Computed values

| Crystal | Space group | System | Functional | Remark | Result | lab value |
|---|---|---|---|---|---|---|
| In5Al3P2As2Sb4 | Cm, monoclinic | - | GGA-PBEsol | - | cell volume per atom 28 Å^3/atom | - |
| gamma-Y2Si2O7 | P21/c | (010) surface, 16.2 Å film | DFT-LDA | - | calculated minimum direct energy gap 4.055 eV | - |
| Al3Cu4 | R-3m, rhombohedral | Ge incorporated on the Al sublattice (next to 9 Al and 3 Cu), 8.33% Ge substitution | GGA-PBEsol | - | density of electronic states g(E) within roughly 0.4 eV on either side of the Fermi level 0.313 states/eV per atom | - |
| AlGa2As3 | Imm2, orthorhombic | Si incorporated on the Ga sublattice, 1 of 10 replaced | SevenNet-0 (machine-learned potential) | - | ΔE_sub 0.7 eV | - |
| CaSO4 (110) | F-43m, cubic | 6.0 Å thick | r²SCAN | - | calculated electronic band gap 5.9 eV | - |
| MgGeP2 | I-42d | - | GGA-PBE | - | length of lattice vector a 5.800 angstrom; c lattice constant 10.72 angstrom | - |
| ScSnSbTe4 | - | sheet | HSE | - | E_vac − E_CBM 4.0 eV | - |
| Al2InPAs2 | Cm, monoclinic | - | SevenNet-0+D3(BJ) (machine-learned potential) | - | E_form -0.4 eV/atom | - |
| WC-type NbN | - | - | GGA-PBEsol | - | density of electronic states g(E) within roughly 0.4 eV on either side of the Fermi level 0.157 states/eV per atom | - |
| EuS (110) | Fm-3m, cubic | 12.1 Å thick | GGA-PBEsol | - | density of electronic states g(E) within roughly 0.2 eV on either side of the Fermi level 1.573 states/eV per atom; spin polarisation near the Fermi level 92.44 %; largest on-site spin moment 6.641 Bohr magnetons | - |
| Pd3Cs2S4 | Fmmm, orthorhombic | - | optB88-vdW | - | cell volume per atom 27 Å^3/atom | Pd3Cs2S4 (C2/m): volume 25.94 Å³/atom (diffraction) |
| Al2SeS | R3m, rhombohedral | sheet, 4-layer | HSE06+D3(BJ) | doubtful | E_vac − E_VBM 6.0 eV | - |
| SnGeS3Se | P1, triclinic | - | r²SCAN | - | length of lattice vector a 5.837 angstrom; unit-cell edge length b 5.943 angstrom; c lattice constant 6.271 angstrom; D_calc 3.682 g/cm³; mean NN distance 2.279 angstrom; mean bond length at the Sn site for 4-fold coordination 2.454 angstrom | - |
| ZnCdTe2 | P3m1, trigonal | - | r2SCAN+D3(BJ) | doubtful: it includes the strain energy of another functional's geometry | E_form -0.5 eV/atom | - |
| thenardite (Na2SO4) | - | - | MACE-MPA-0 (machine-learned potential) | - | cell volume per atom 13 Å^3/atom | volume 12.67 Å³/atom (diffraction) |
| In2GaAlN4 | I-4 | Hg substituting for Ga, 1 in 4 | GGA-PBE | - | length of lattice vector a 4.796 angstrom; c lattice constant 9.559 angstrom; average nearest-neighbor distance at the 4-coordinate dopant site 2.258 angstrom; volume change per atom 2.623 % | - |
| MoW (010) | Cmmm, orthorhombic | 9.0 Å thick | GGA-PBE | - | density of electronic states g(E) within roughly 0.2 eV on either side of the Fermi level 0.821 states/eV per atom | - |
| MoWSSe3 | Cm, monoclinic | sheet, layer count 1 | PBE+D3(BJ) | doubtful | CBM effective mass 0.51 m₀ | - |
| MoSeTe | P-3m1, trigonal | neutral Mo-on-Se antisite defect, biaxial ε∥ = +1.2%, (0001) plane in the ordered lattice's basis, cell size 24 atoms, μi at pure-element values | r²SCAN | doubtful: it includes the strain energy of another functional's geometry | energy of formation 4.9 eV | - |
| Ti4CN3 | Cmmm | neutral N vacancy (site 1 of 2), 32-atom cell | GGA-PBE | - | density of electronic states g(E) within roughly 0.4 eV on either side of the Fermi level 0.368 states/eV per atom | - |
| Li2ClF | P4/mmm | (110) surface, 4.8 Å film | HSE06@PBE | doubtful: the cells may differ in a second way, such as a distortion that only some of them made, so their differences needn't come from the stated change | E_vac − E_VBM 8.9 eV | - |
| GaBSb2 | R3m, rhombohedral | Ge incorporated on the Sb sublattice (next to 1 B and 3 Ga), 25% Ge substitution | LAK | - | density of electronic states g(E) within roughly 0.4 eV on either side of the Fermi level 0.170 states/eV per atom | - |
| TiMoS4 | P-6m2 | Cl substituting for S (next to 3 Mo), 1 in 16 | GFN1-xTB (tight binding) | doubtful: it relaxed to a cell whose proportions differ from the given one's by over 8% | density of electronic states g(E) within roughly 0.4 eV on either side of the Fermi level 0.339 states/eV per atom | - |
| Nb3TaP4 | C2, monoclinic | - | HSEsol | doubtful: it includes the strain energy of another functional's geometry | mixing enthalpy with respect to I41md NbP and I41md TaP -1.422 meV/atom | - |